When ordered AgInTe1.5S0.5 (space group C2) is calculated with r²SCAN's bands fitted to HSE06's (with spin-orbit coupling), the band gap used in the calculation (HSE06 with spin-orbit coupling) is 0.94 eV.

We ran r2SCAN on barium hafnium niobium oxide (Ba3HfNb4O15) (space group P4bm) and found that its formation energy is -3.22 eV per atom.

When MnAl4P4Se (space group R3m) is calculated with HSE06, the calculated band-gap energy is 2.23 eV.

When HgZnSe2 (space group I-42d) is calculated with AMSET without the carriers' screening of phonons (r²SCAN's bands fitted to HSE06's, with spin-orbit coupling), the n-type carrier mobility at 900 K computed with AMSET is 135 cm²/Vs, the maximum n-type power factor at 900 K (AMSET) is 3.9 μW/(cm K²), the n-type Seebeck coefficient S (10¹⁹ cm⁻³, 900 K, AMSET) is -151 uV/K, the maximum n-type thermoelectric figure of merit at 900 K for an assumed κL is 0.28, the electron drift mobility along the second-best axis at T = 900 K from AMSET is 134 cm²/Vs and the inverse electron lifetime due to polar phonons in the impurity-free crystal at 900 K is 117.9 per ps.

When titanium zinc oxide (Ti3ZnO) (space group Cmcm) is calculated with r2SCAN, the defect-free London length λL calculated with r2SCAN, including the spin-orbit correction if any is 70 nm, the ξ_clean (r²SCAN, incl. spin-orbit coupling correction, if any) is 528 nm, the λep⟨(ħω)²⟩ in r²SCAN, including any correction for spin–orbit coupling is 357 meV², the logarithmic moment ω_log of the Eliashberg spectral function at the r2SCAN level, after any spin-orbit correction is 23.9 meV and the Jd (clean limit) is 4 MA/cm².

When 3R-calcium disilicide (spin-orbit: if heavy) is calculated with r2SCAN, the r2SCAN resistivity of a square wire of width 8 nm at 300 K, including any spin-orbit correction is 61.1 micro-ohm cm.

When the (121) surface plane of potassium barium copper antimonide (KBaCu2Sb2) (space group Pnnm) is calculated with r²SCAN+rVV10, the work function is 3.68 eV.

We ran r2SCAN on LuYO2S (space group P3m1) and found that its calculated band-gap energy is 3.44 eV.

When β-silicon nitride (bands: hse06, direction: fastest, kelvin: 600, field: 100, length: 50, height: 1.4) is calculated with ensemble Monte Carlo (on r²SCAN's valleys corrected by HSE06, with an input set by hand) (remark: with an input chosen by hand), the average electron transit velocity for the first 50 nm traveled in a 100 kV/cm field at 600 K is 0.73 10⁷ cm/s and the Monte Carlo electron mobility along the field at 600 K is 90 cm²/Vs.

We ran HSE06 on Rb2Li2Mg3H4F6 (space group I4/mmm) and found that its calculated direct gap Eg^dir is 6.18 eV and its calculated band gap in the presence of spin-orbit coupling is 6.14 eV.

When manganese cobalt boride (Mn3CoB4) (space group Imm2) is calculated with r2SCAN, the average volume per atom is 8.3 Å³ per atom.

When CsKSn2Sb2 (space group P3m1) is calculated with HSE06, the calculated direct gap Eg^dir is 0.67 eV.

When PbSc3Te6 (space group C2/m) (spin-orbit: if heavy) is calculated with the Boltzmann equation for a metal (r²SCAN, scaled by Ziman's formula, with PBEsol's spin-orbit correction), the phonon-limited resistivity at 77 K from the Ziman formula (r2SCAN, including any spin-orbit correction) is 13.07 micro-ohm cm.

When the (01-18) surface plane of Sb2TeSe2 (space group R3m) is calculated with r2SCAN, the surface energy σ is 0.18 J m-2.

When LiHf3N4 (space group Pm-3m) is calculated with r²SCAN, from the optical spectrum, the plasma frequency ωp of the free electrons is 5.37 eV.

When lithium chromium fluoride (Li3CrF6) (space group P21/c) is calculated with r²SCAN+U (remark: the magnetic order is undecided), the largest atomic magnetic moment is 2.40 Bohr magnetons, the magnetization is 0.37 T and the energy advantage of parallel spin alignment over the best alternative arrangement is 0.0 meV per magnetic atom.

We ran HSE06 on zinc blende ZnSe (space group F-43m) and found that its average volume per atom is 23.2 Å³ per atom. When ZnSe (F-43m) is measured, the volume is 22.55 Å³/atom (diffraction).

When the (20-1) surface plane of ZnAlP2N5 (space group Cm) is calculated with r2SCAN (remark: may be polar), the surface energy σ is 1.43 J m-2.

When Zn2Ge3O8 (space group P4332) is calculated with r2SCAN, the modulus of rigidity is 66 GPa and the Young's modulus is 175 GPa.

We ran r2SCAN on lanthanum silver selenide (LaAgSe2) (space group P21/c) and found that its formation energy is -1.53 eV per atom.

We ran Slack's formula on r²SCAN+D3's elastic constants on cesium titanium niobium oxide (CsTiNbO5) (space group Pnma) and found that its κ_lat at 300 K from Slack's equation is 2.2 W/m·K.

We ran r²SCANh on Si3Se (space group Cmcm) and found that its total magnetic moment per atom is 0.00 μB/atom.

We ran r2SCAN on the (211) surface plane of intermetallic Pd2InSn (space group Fm-3m) and found that its work function is 4.48 eV.

We ran HSE06+D3 on Hg3SnTe2F6 (space group P-3m1) and found that its total magnetic moment per atom is 0.00 μB/atom.

We ran r²SCAN+U+rVV10 on cobalt aluminum oxide (CoAlO3) (space group R-3) (temperature: 300) and found that its lattice thermal conductivity along the c axis at 300 K (BTE, r2SCAN+U) is 46.17 W/m·K.

We ran r²SCAN+rVV10 on SbAsTe3 (space group Pnma) and found that its formation energy is -0.02 eV per atom.

We ran r2SCAN on the (0001) surface of AlSi2ON3 (space group P63/m) and found that its ionization potential (IP) is 5.90 eV.

When MgAs2Br2 (space group R-3m) is calculated with HSE06+D3, the calculated band-gap energy is 1.94 eV.

When the (110) surface plane of rhenium ruthenium boride (ReRuB) (space group Cmmm) is calculated with r2SCAN, the surface energy σ is 0.72 J m-2.

When Ca2W3O8 (space group Cm) is calculated with Boltzmann equation in r²SCAN+U, the κC/(κP + κC) at T = 300 K (r2SCAN+U phonon BTE) is 1.89 %, the r2SCAN+U Boltzmann-transport phonon thermal conductivity anisotropy factor (highest/lowest direction) at T = 300 K is 1.86, the lowest directional κL at 300 K (r2SCAN+U, phonon BTE) is 7.25 W/m·K, the mean relative phonon linewidth at 300 K (r2SCAN+U) is 1.1 % and the average κ_lat (r2SCAN+U, 300 K) is 10.63 W/m·K.

We ran r²SCAN+rVV10 on strontium lanthanum bismuth bromide (Sr7LaBi6Br2) (space group Fm-3m) and found that its plasma energy (minimum over polarisation directions) is 2.26 eV, its principal plasma energy ratio ħω_p,mid/ħω_p,max is 1, its flat-surface absorptance averaged over the solar spectrum is 67 %, its luminous transmittance in daylight (200 nm film) is 4 %, its −ε′/ε″ (555 nm) is 0.00 and its spectral reflectance at 555 nm is 19 %.

When the (100) surface of Ir2Pt6BeSi3 (space group Cmmm) is calculated with r2SCAN, the surface energy σ is 2.10 J m-2.